At the PBE+D3(BJ) level, 1T-platinum(IV) selenide shows an electronic DOS in a window of about ±0.4 eV centered on the Fermi energy of 0.263 states/eV per atom.

According to DFT-PBEsol, a Ga dopant on a Zn site (Ga_Zn) (12-fold site) in cubic Zn13Sr (Fm-3c) (substitution level 1/26) has an electronic DOS in a window of about ±0.4 eV centered on the Fermi energy of 0.196 states/eV per atom.

According to WC, rhombohedral ordered PdSe0.75S1.25 (R3) has an electronic DOS in a window of about ±0.4 eV centered on the Fermi energy of 0.562 states/eV per atom.

According to DFT (r2SCAN), a neutral Mo-on-Nb antisite in Nb2W2Mo (I4/mmm) (25-atom cell) has an electronic DOS in a window of about ±0.4 eV centered on the Fermi energy of 0.478 states/eV per atom.

According to DFT-PBEsol, Zr5Al2C3 (R-3m) has an electronic DOS in a window of about ±0.4 eV centered on the Fermi energy of 0.350 states/eV per atom.

At the DFT-PBEsol level, neutral Co on the Hf site (Co_Hf) in monoclinic NiCoHfSi2 (C2/m) (supercell size: 30 atoms) shows an electronic DOS in a window of about ±0.4 eV centered on the Fermi energy of 0.656 states/eV per atom, a degree of spin polarisation around E_F of -3.34 %, a net spin magnetic moment per cell of 0.588 μ_B and a largest atomic spin magnetic moment of 0.559 μ_B.

According to DFT (LDA), an In dopant on a Sn site (In_Sn) (next to 1 Ge and 3 Sn) in monoclinic ordered Sn0.4Ge0.6 (Cm) (x_In = 12.5%) has an electronic DOS in a window of about ±0.4 eV centered on the Fermi energy of 0.139 states/eV per atom.

According to RPBE, hexagonal V3Nb2TaN6 (P-6m2) has an electronic DOS in a window of about ±0.4 eV centered on the Fermi energy of 0.192 states/eV per atom.

At the DFT (LDA) level, rhombohedral Ti2CN (R-3m) shows an electronic DOS in a window of about ±0.4 eV centered on the Fermi energy of 0.308 states/eV per atom.

At the DFT-PBEsol level, a Cr dopant on a Co site (Cr_Co) in cubic cobalt ferrite (Fd-3m) (x_Cr = 25%) (remark: doubtful: the run may have ended in a false, metastable or unconverged electronic or spin state) shows an electronic DOS in a window of about ±0.4 eV centered on the Fermi energy of 0.902 states/eV per atom, a degree of spin polarisation around E_F of -53.96 % and a largest atomic spin magnetic moment of 2.375 μ_B.

At the DFT-PBE level, η2-CuAl shows an electronic DOS in a window of about ±0.4 eV centered on the Fermi energy of 0.182 states/eV per atom.

At the DFT-PBE level, Pd2Pt2Cd8MgZn3 (Fmm2) shows an electronic DOS in a window of about ±0.4 eV centered on the Fermi energy of 0.358 states/eV per atom and an alloy formation enthalpy from the Pmm2 parent compounds PdPtCd4Zn2 and PdPtCd4Mg2 of -3.669 meV atom⁻¹.

At the DFT-PBEsol level, cubic cobalt(II,III) sulfide (Fd-3m) shows an electronic DOS in a window of about ±0.4 eV centered on the Fermi energy of 0.653 states/eV per atom.

According to DFT (r2SCAN), the neutral H interstitial (H_i) in rhombohedral AlInAsSb (R3m) (supercell size: 28 atoms) has an electronic DOS in a window of about ±0.4 eV centered on the Fermi energy of 0.354 states/eV per atom.

At the PW91 level, perovskite-type Rh3LaB (remark: doubtful) shows an electronic DOS in a window of about ±0.4 eV centered on the Fermi energy of 0.560 states/eV per atom.

According to vdW-DF-C09, a neutral Ta vacancy (site 2 of 2) in Ta2WMoSe8 (Pmm2) (24-atom cell) (remark: doubtful: the average over energy may be far from the value at the Fermi level itself, and can even change the other way) has an electronic DOS in a window of about ±0.4 eV centered on the Fermi energy of 0.579 states/eV per atom.

At the DFT-PBEsol level, cubic metallic silver (Fm-3m) (remark: doubtful) shows an electronic DOS in a window of about ±0.4 eV centered on the Fermi energy of 0.261 states/eV per atom.

According to DFT (r2SCAN), orthorhombic HfWO4 (Pmmm) has an electronic DOS in a window of about ±0.4 eV centered on the Fermi energy of 0.482 states/eV per atom.

At the DFT-PBEsol level, a neutral Zr vacancy (V_Zr) in tetragonal ordered Zr0.5Ti0.5N (P4/mmm) (supercell size: 32 atoms) shows an electronic DOS in a window of about ±0.4 eV centered on the Fermi energy of 0.389 states/eV per atom.

According to DFT-PBEsol, trigonal Sn3Si5Ge4 (P31m) has an electronic DOS in a window of about ±0.4 eV centered on the Fermi energy of 0.121 states/eV per atom and an alloy formation enthalpy from the P3m1 parent compounds SnGe3 and SnSi3 of 15.80 meV atom⁻¹.

At the DFT-PBEsol level, trigonal TiSi2TaC4 (P3m1) (remark: doubtful: the average over energy may be far from the value at the Fermi level itself, and can even change the other way) shows an electronic DOS in a window of about ±0.4 eV centered on the Fermi energy of 0.227 states/eV per atom.

At the revPBE level, tetragonal AgIn3 (I4/mmm) shows an electronic DOS in a window of about ±0.4 eV centered on the Fermi energy of 0.427 states/eV per atom.

At the BLYP level, tetragonal diiron arsenide shows an electronic DOS in a window of about ±0.4 eV centered on the Fermi energy of 0.953 states/eV per atom, a degree of spin polarisation around E_F of -53.15 % and a largest atomic spin magnetic moment of 2.492 μ_B. As measured, Fe2As (P4/nmm) has an ordered moment of 1.28 μB (Cu2Sb type, for Fe, site M(I)).

According to DFT-PBE, Hf2NbMoN4 (P-6m2) has an electronic DOS in a window of about ±0.4 eV centered on the Fermi energy of 0.426 states/eV per atom.

At the DFT-PBE level, an ultrathin sheet of Sn2TaSe6 shows an electronic DOS in a window of about ±0.4 eV centered on the Fermi energy of 0.252 states/eV per atom.

According to DFT-PBEsol, orthorhombic Ti3TaSi4 (Pmmm) has an electronic DOS in a window of about ±0.4 eV centered on the Fermi energy of 0.587 states/eV per atom.

At the revPBE level, orthorhombic Sn8CuAu (C222) shows an electronic DOS in a window of about ±0.4 eV centered on the Fermi energy of 0.420 states/eV per atom.

At the DFT-PBE level, trigonal ordered Hf0.5Zr0.5N (P-3m1) shows an electronic DOS in a window of about ±0.4 eV centered on the Fermi energy of 0.305 states/eV per atom.

At the DFT (r2SCAN) level, monoclinic WMoTi6C2N2 (C2) shows an electronic DOS in a window of about ±0.4 eV centered on the Fermi energy of 0.464 states/eV per atom and an alloy formation enthalpy from the Imm2 parent compounds Ti3WCN and Ti3MoCN of -0.434 meV atom⁻¹.

According to DFT-PBE, monoclinic NiCoPt6Ge4Si4 (Cm) has an electronic DOS in a window of about ±0.4 eV centered on the Fermi energy of 0.297 states/eV per atom and an alloy formation enthalpy from the Pm parent compounds Pt3NiGe2Si2 and Pt3CoGe2Si2 of -1.338 meV atom⁻¹.

According to DFT-PBE, a Ga dopant on a Si site (Ga_Si) (site 2 of 3) in monoclinic AlTi4Si3 (Pm) (x_Ga = 16.7%) has an electronic DOS in a window of about ±0.4 eV centered on the Fermi energy of 0.571 states/eV per atom.

According to DFT-PBEsol, cubic cobalt metal (Fm-3m) has an electronic DOS in a window of about ±0.4 eV centered on the Fermi energy of 1.139 states/eV per atom, a degree of spin polarisation around E_F of -60.56 % and a largest atomic spin magnetic moment of 1.658 μ_B. Experiment gives Co (cubic close-packed (fcc), nanocrystalline, Fm-3m) an ordered moment of 1.8 μB (film, 21.6 nm, for Co, 300 K, SQUID magnetometry).